DFT results

Compound, Space group, System, experiment, Method, Remark, Result
intermetallic NiPd, "P-3m1, no. 164", -, -, GGA-PBEsol, -, "in-plane Drude plasma frequency 6.008 eV; ω_p ∥ c 5.522 eV; product of resistivity and electron mean free path, averaged over directions 5.750 10⁻¹⁶ Ω m²; bulk resistivity × MFP, basal plane 5.340 10⁻¹⁶ Ω m²; out-of-plane (c-axis) ρλ product 6.789 10⁻¹⁶ Ω m²; Hill-averaged Poisson ratio 0.369"
intermetallic FePd, "P-6m2, no. 187", -, -, GGA-PBEsol, -, "in-plane Drude plasma frequency 6.471 eV; ω_p ∥ c 5.046 eV; product of resistivity and electron mean free path, averaged over directions 8.266 10⁻¹⁶ Ω m²; bulk resistivity × MFP, basal plane 7.175 10⁻¹⁶ Ω m²; out-of-plane (c-axis) ρλ product 11.88 10⁻¹⁶ Ω m²; Hill-averaged Poisson ratio 0.331"
WC-type NbN, P-6m2, at 3 GPa, "NbN (Fm-3m): plasma energy 8.89 eV (film, Drude-Lorentz fit to a published dielectric function), plasma energy 7.17 eV (film, 295 K, Drude-Lorentz fit to published optical spectra)", AM05, doubtful, in-plane Drude plasma frequency 1.786 eV; ω_p ∥ c 1.476 eV
strontium lead silicide SrPb2Si2, "P-3m1, no. 164", fixed SrAl2Si2 cell, -, GGA-PBEsol, doubtful, in-plane Drude plasma frequency 3.929 eV; ω_p ∥ c 6.396 eV; out-of-plane (c-axis) ρλ product 9.364 10⁻¹⁶ Ω m²